First-principles data

1. monoclinic Sr2Co3O5 in C2/m: PBE+U cell length a 8.061 Å, b-axis lattice constant 7.024 Å, length of lattice vector c 10.07 Å, conventional unit-cell parameter β 101.4 °
2. trigonal Ba3SrTa2O9 in P-3m1: PBEsol cell length a 5.943 Å, length of lattice vector c 7.575 Å, D_calc 7.207 g/cm^3, average nearest-neighbour interatomic distance 2.180 Å [observed: a = 5.95, c = 7.47 Å (powder)]
3. monoclinic PbGe3Se4 in Cm: PBEsol cell length a 11.51 Å, b-axis lattice constant 8.064 Å, length of lattice vector c 4.075 Å, D_calc 6.510 g/cm^3, average nearest-neighbour interatomic distance 2.694 Å, conventional unit-cell parameter β 91.06 °
4. rhombohedral BaHgO2 in R-3m: PBE cell length a 4.205 Å, length of lattice vector c 19.61 Å, D_calc 6.135 g/cm^3, average nearest-neighbour interatomic distance 2.184 Å, smallest first-neighbour distance of mercury 1.998 Å, longest Hg–neighbour distance in the first coordination sphere 1.998 Å [observed: a = 4.099, c = 19.355 Å (powder, diffraction)]
5. orthorhombic Fe2Co2MnO8 in C222_1: PBE+U cell length a 5.925 Å, b-axis lattice constant 11.73 Å, length of lattice vector c 8.270 Å
6. tetragonal CuBiOTe in P4/nmm: r2SCAN cell length a 4.030 Å, length of lattice vector c 9.639 Å, D_calc 8.827 g/cm^3, average nearest-neighbour interatomic distance 2.501 Å, smallest first-neighbour distance of bismuth 2.355 Å, longest Bi–neighbour distance in the first coordination sphere 2.355 Å [observed: a = 4.038, c = 9.518 Å (tetragonal layered, XRD refinement)]
7. stannite Cu2ZnGeTe4, under biaxial strain of +0.5% in the (001) plane: r2SCAN cell length a 6.056 Å, length of lattice vector c 11.92 Å, D_calc 5.894 g/cm^3, average nearest-neighbour interatomic distance 2.583 Å, smallest first-neighbour distance of zinc 2.673 Å, longest Zn–neighbour distance in the first coordination sphere 2.673 Å [observed: unstrained Cu2ZnGeTe4 (stannite, I-42m): a = 5.977, c = 11.883 Å (300 K), density = 6.067 g/cm³ (300 K, X-ray)]
8. Ti3Pt2NiGe3 in I-4m2, +1.2% biaxial strain in the (001) plane: r2SCAN cell length a 4.166 Å, length of lattice vector c 17.48 Å, D_calc 8.868 g/cm^3, average nearest-neighbour interatomic distance 2.522 Å, smallest first-neighbour distance of nickel 2.483 Å, longest Ni–neighbour distance in the first coordination sphere 2.493 Å